Calculated properties

compound  space group  method  result  experiment
CaNi(SeO4)2  R-3  r²SCAN+U shifted to the HSE06 gap  ordinary refractive index at 589 nm 1.89; refractive index n in the crystallographic c direction at λ = 589 nm 1.83  -
Ag-Zn-Sn compound Ag5Zn4Sn  P4/mmm  r²SCAN  optical absorption per unit volume of a small spherical particle in water between 400 and 700 nm 14 μm²/μm³; optical absorption per unit volume of a small spherical particle in water between 700 and 1350 nm 1.6 μm²/μm³  -
Yb-Mg-Bi compound YbMg2Bi2  P-3m1  r²SCAN+rVV10  compression modulus 42 GPa  bulk modulus = 38 GPa (resonant ultrasound spectroscopy)
Gd-Au-Al compound Gd3Au4Al2  C2/m  r²SCAN  electronic density of states at the Fermi level N(EF) 0.51 per eV per atom  -